## Co2PF (space group R-3m)
DFT (PBE) results
computed electronic band gap: 0.00 eV

## NbS (space group No. 187)
rSCAN results
computed electronic band gap: 0.00 eV

## Na3As (space group No. 194)
r2SCAN+rVV10 results
computed electronic band gap: 0.71 eV

## AlBNP (space group No. 156)
GW (G0W0@PBEsol) results
computed electronic band gap: 2.08 eV

## ZrMoSe5 (space group I4mm)
DFT (PBEsol) results
computed electronic band gap: 0.00 eV

## 3C-GaP, strained +3% in shear between [110] and [001]
PBEsol+D3(BJ) results
computed electronic band gap: 1.29 eV
experimental value: GaP (F-43m): band gap 2.24 eV (p-type)

## MgZnSn2O6 (space group No. 146), biaxially strained by +2.4% in the (0001) plane, cell otherwise fixed
DFT (PBE) results
computed electronic band gap: 1.74 eV

## GeTe, atomically thin sheet
rVV10 results
computed electronic band gap: 0.96 eV

## Cu2WBr6, sheet
DFT-LDA results
computed electronic band gap: 0.00 eV

## VSnS4 (space group No. 156), biaxially strained by -2.25% in the (0001) plane, cell otherwise fixed
HSE06 hybrid DFT results
computed electronic band gap: 0.56 eV

## HfZr3Se8 (space group No. 38)
PBE0@PBE results
computed electronic band gap: 1.88 eV

## InGa2AlO6 (space group No. 146), ordered R3 structure with 46% unlike-atom pairs
PBE0@PBE results
computed electronic band gap: 5.09 eV

## Ni2PtCuAl2 (space group No. 115)
SCAN results
computed electronic band gap: 0.00 eV

## Al2B2N3P (space group No. 25)
HSE06@PBE results
computed electronic band gap: 1.90 eV

## Nb2AlC MAX phase (space group No. 194), -2% (11-20) biaxial strain
DFT (PBE) results
computed electronic band gap: 0.00 eV
experimental value: unstrained Nb2AlC (MAX phase, P63/mmc): band gap 0 eV (a metal, no gap)

## LiBaAs (space group No. 187), +2.4% (0001) biaxial strain
HSE06 hybrid DFT results
computed electronic band gap: 1.20 eV

## Ruddlesden–Popper Li2La2Ti3O10
HSE06 hybrid DFT results
computed electronic band gap: 3.63 eV
experimental value: band gap 3.64 eV (powder)

## Al2Se2ClBr (space group No. 25), -1.2% (001) biaxial strain
PBE0 results
computed electronic band gap: 2.55 eV

## BeCd2ZnSe4 (space group No. 25)
HSE06@PBE results
computed electronic band gap: 2.09 eV

## Cd3Hg3S5Se (space group P3m1)
HSE06 hybrid DFT results
computed electronic band gap: 0.93 eV

## Ti2HfCN2 (space group No. 156), +1.2% (0001) biaxial strain
DFT (PBE) results
computed electronic band gap: 0.00 eV

## Sb2STe2 (space group No. 8)
rev-vdW-DF2 results
remark: doubtful: the gap is so narrow that the bands may be crossed or inverted
computed electronic band gap: 0.13 eV

## NaCl-type CaTe, uniaxial strain ε = -2% along [001]
GW (G0W0@PBE) results
computed electronic band gap: 2.68 eV
experimental value: unstrained CaTe (Fm-3m): optical gap 4.1 eV

## WMoO6 (space group No. 74), uniaxial strain ε = +1.5% along [010]
AM05 results
remark: doubtful: the gap is so narrow that the bands may be crossed or inverted
computed electronic band gap: 0.03 eV